[LAK] CrCoGe (P63/mmc): net spin moment = 1.11 Bohr magnetons per atom
[MACE-MPA-0 (machine-learned potential)] L12 SnNi3 (Pm-3m): E_f = -0.18 eV/atom; vs expt.: SnNi3 (LT, P63/mmc): formation enthalpy -99.6 kJ/mol (298 K, nominal composition Ni0.74Sn0.26, tin solution calorimetry)
[HSE06] MnPtSe2S2 (Cm), m/n superlattice, m = 1, n = 1: net spin moment = 0.50 Bohr magnetons per atom
[LDA] rock-salt zirconium carbide (Fm-3m): cell volume per atom = 12.4 Å³ per atom; vs expt.: volume 12.98 Å³/atom (298 K, diffraction)
[PET-OMAD-S (machine-learned potential)] MgCd2Al (Cmcm): Hill shear modulus = 10.93 GPa, aggregate Young's modulus Y (VRH) = 30.77 GPa, max. Γ phonon freq. (computed cell) = 246.5 cm^-1, isotropic Poisson ratio (VRH) = 0.408, longitudinal sound speed in the polycrystalline material = 3.497 km s⁻¹, transverse wave speed c_T in a polycrystalline solid = 1.381 km s⁻¹
[MS-B86bl] Hf2Ru2SiGe (P-6m2), m/n superlattice, m = 1, n = 1: calculated band gap E_g = 0.00 eV
[MS-PBEl] NbNiGe (Pnma): density of electronic states g(E) within roughly 0.4 eV on either side of the Fermi level = 0.599 states/eV per atom
[PBEsol] CrRh3Zn2 (P4/mmm): cell volume per atom = 13.1 Å³ per atom
[PET-OMat-S (machine-learned potential)] La2MnRh2 (Immm): cell volume per atom = 22.2 Å³ per atom
[HSE06] Ti2Ir2SiGe (P-6m2) (remark: doubtful: it includes the strain energy of another functional's geometry): E_f = -0.91 eV/atom
[r²SCAN+D3(BJ)-ATM] Pd3Cu2 (R-3m): density of electronic states g(E) within roughly 0.4 eV on either side of the Fermi level = 0.866 states/eV per atom
[HSE06] LaSc3As2P2 (Cmmm), m/n superlattice, m = 1, n = 1: calculated band gap E_g = 0.00 eV